Computed values

Within PBEsol, an atomically thin sheet of ScSbTe₃ is found to have a conduction-band effective mass of 0.20 mₑ.

CdCoO₂ (cadmium cobalt oxide) in R3̄m was studied in LDA (VWN), where its net magnetization equals 0.76 μB per atom.

zinc-blende gallium arsenide ([110]–[001] shear strain: +1.5%) was studied in PBE, where its conduction-band effective mass equals 0.03 mₑ. In experiments on unstrained GaAs (F-43m), the electron mass is 0.066 m_e (band edge).

In₂GaAlO₆ (indium gallium aluminum oxide) in P6̄m2 (+0.75% [0001] uniaxial strain) was studied in PBE, where its calculated minimum direct band gap equals 2.166 eV.

BaFe₂ZrO₆ (barium iron zirconium oxide) in P4/mmm was studied in PBEsol, where its net magnetization equals 0.51 μB per atom.

CaMgSc₄Se₈ (calcium magnesium scandium selenide) in F4̄3m was studied in PET-OMat-S (machine-learned potential), where its shear modulus (VRH average) equals 14.20 GPa, its isotropic Young's modulus in the Voigt–Reuss–Hill (VRH) scheme equals 39.16 GPa, its C11 equals 61.36 GPa, its C12 equals 50.02 GPa and its C44 equals 25.79 GPa.

NiAs-type ZrTe in P63/mmc was studied in LAK, where its near-Fermi-level density of states (DOS, window half-width ≈ 0.2 eV) equals 0.403 states/eV per atom.

manganese gallium nitride in Pm3̄m ((001) in-plane biaxial strain of +1.5%) was studied in PBE, where its calculated band gap equals 0.00 eV.

InGa₂As₃ (indium gallium arsenide) in P3m1 was studied in GFN1-xTB (tight binding), where its mean atomic volume equals 24.5 Å3/atom.

HfAlCSi in R3m was studied in PBE, where its E_form equals -0.28 eV atom⁻¹.

PtPdSi₂ (platinum palladium silicide) in Pmn2₁ was studied in SevenNet-0 (machine-learned potential), where its mean atomic volume equals 15.2 Å3/atom.

RbMnTe₂ (rubidium manganese telluride) in I4̄m2 ((100) in-plane biaxial strain of +1%) was studied in PBEsol, where its net magnetization equals 1.00 μB per atom.

Within HSE06, tetraphosphorus pentasulfide in P2₁/m (P = 2 GPa) is found to have a calculated band gap of 3.06 eV.

Within PBE, lead zirconate in Pnma is found to have a mean atomic volume of 14.4 Å3/atom. When PbZrO3 (Pbam) is measured, the volume is 14.27 Å³/atom (100 K, diffraction).

Within PBE, a sheet of HfMoSe2Te2 (remark: doubtful) is found to have an electron work function of 4.97 eV.

Within GW (G0W0@PBE), CsCl in P63/mmc is found to have a calculated band gap of 7.24 eV. When CsCl (Pm-3m) is measured, the band gap is 8.3 eV.